Computed values

Calculations on Y3Rb2BO4N2 [#166] with PBEsol, at the ground state's structure yield an estimated energy of the trivalent cerium 5d state below the bottom of the conduction band of 0.56 eV. With r2SCAN+rVV10, we obtain for BeSr2Sb2 [#59] a crystallographic density Dx of 4.71 g/cc, a decomposition energy (negative if stable) of 35 meV/atom and a cohesive energy (E_coh) of 3.56 eV per atom. With PBEsol, we obtain for Ag2Ge13O24 [#14] a heat of formation of -1.58 eV per atom. Calculations on the marcasite lithium superoxide (101) surface [#58] with r2SCAN yield a surface energy γ of 0.26 J m⁻². With r2SCAN+U, we obtain for MnFeTiSb2P6O24 [#1] a bulk modulus of 67 GPa. With r2SCAN, we obtain for the Ru2VSc (110) surface [#123] a surface energy γ of 2.26 J m⁻². Calculations on the Pt8Na (0001) surface [#156] with r2SCAN yield a surface energy γ of 1.16 J m⁻². With HSE06, we obtain for CsAgTe [R-3] a theoretical minimum vertical gap between the valence and conduction bands of 2.10 eV and a theoretical band gap including spin-orbit coupling of 1.89 eV. Calculations on GaTaB [#63] with r2SCAN yield a theoretical band gap of 0.00 eV. Calculations on Li8Hf7N12 [C2/m] with r2SCAN yield a bulk modulus of 162 GPa. With r2SCAN, we obtain for AlPt3Fe2 [#12] a largest atomic magnetic moment of 3.23 μ_B, a μ0M of 0.96 T, an absolute value of the spin polarization at EF of 38 % and an energy change from FM to the most stable non-FM ordering of 39 meV per magnetic atom. With HSEsol, we obtain for Zn3La4O4TeSe2S2 [#119] a heat of formation of -2.38 eV per atom. Calculations on skutterudite CoAs3 [Im-3] with r2SCAN yield an atomic volume of 17.2 A^3/atom. Experimentally, it has a volume of 17.20 Å³/atom (diffraction). With r2SCAN, we obtain for In2Ba2Si3O10S [#29] a net magnetic moment μ of 0.00 Bohr magnetons per atom. With r2SCAN, we obtain for Bi24V2O41 [P222] a heat of formation of -1.45 eV per atom. Calculations on In8Te12S3 [C2/c] with r2SCAN+rVV10 yield an atomic volume of 32.3 A^3/atom.